DFT results

[AM05] Al2 Cu1 Ni1 [No. 123]: electronic DOS in a window of about ±0.2 eV centered on the Fermi energy = 0.234 states/eV per atom, ⟨v_F⟩ = 8.972 10⁵ m/s
[PBEsol] 14H-SiC, +1.6% uniaxial strain along [11-20]: lattice constant a = 3.085 Å, unit-cell parameter c = 35.22 Å, mass density = 3.181 g/cm^3, mean nearest-neighbour distance = 1.888 Å, shortest Si–neighbor distance in the first coordination shell = 1.887 Å, maximum first-shell Si–neighbour separation r_max = 1.901 Å [measured: unstrained SiC (P3m1): a = 3.08, c = 35.277 Å (diffraction); unstrained SiC (alpha, P63mc): density 3.15 g/cm³ (single crystal)]
[PBE] Ca1 Mg1 N4 Ta2 [No. 119], -1.5% biaxial strain in the (001) plane: electronic DOS in a window of about ±0.2 eV centered on the Fermi energy = 0.261 states/eV per atom, strain energy = 9.543 meV per atom, average in-plane normal stress (+ tensile, − compressive) = -9.106 GPa
[PBE+D3(BJ)] F8 Hf1 Sn1 [No. 3]: average volume per atom = 13.7 Å³ per atom
[LDA] Nb1 Te4 [No. 124] (remark: without LO-TO splitting): maximum zone-center phonon frequency (no LO-TO splitting) = 232 1/cm
[LDA] LiPbSi [P63/mmc]: average volume per atom = 20.5 Å³ per atom
[HSE06@PBE] Hf1 O8 Si3 [No. 12]: computed E_g = 5.45 eV
[r2SCAN+D4] Al4TeSe2S [R3m]: harmonic mean of the directional hole effective masses = 0.318 m₀
[PBE] ordered Sc0.6Ga0.4N [No. 139], +1.2% biaxial strain in the (001) plane: strain component in the direction normal to (001) = -0.937 %
[PBE] hexagonal close-packed Cd, +1% biaxial strain in the (0001) plane (remark: doubtful): electronic DOS in a window of about ±0.2 eV centered on the Fermi energy = 0.294 states/eV per atom, strain energy = 1.497 meV per atom
[PBEsol] Co1 Pt6 Si1 [No. 123]: electronic DOS in a window of about ±0.4 eV centered on the Fermi energy = 1.028 states/eV per atom, highest spin moment of any atom = 2.101 Bohr magnetons
[LDA] Ge1 Se8 Si1 Sn2, two-dimensional structure: electron affinity = 5.66 eV
[PBE] In2 O4 Pb1 [No. 9]: mass density = 6.085 g/cm^3, mean nearest-neighbour distance = 2.102 Å, lattice constant a = 5.806 Å, unit-cell edge length b = 10.41 Å, unit-cell parameter c = 9.040 Å, ∠(a, c) of the conventional cell = 90.03 deg
[r2SCAN] Na2 O3 Zn2 [No. 14], -2.4% biaxial strain in the (100) plane: harmonic mean of the directional hole effective masses = 0.798 m₀
[PBE+D3(BJ)] As1 Se2 Te2 V1 [No. 10]: heat of formation = -0.23 eV/atom
[EAM (force field)] Al1 Cu1 Pt1 [No. 216]: average volume per atom = 15.6 Å³ per atom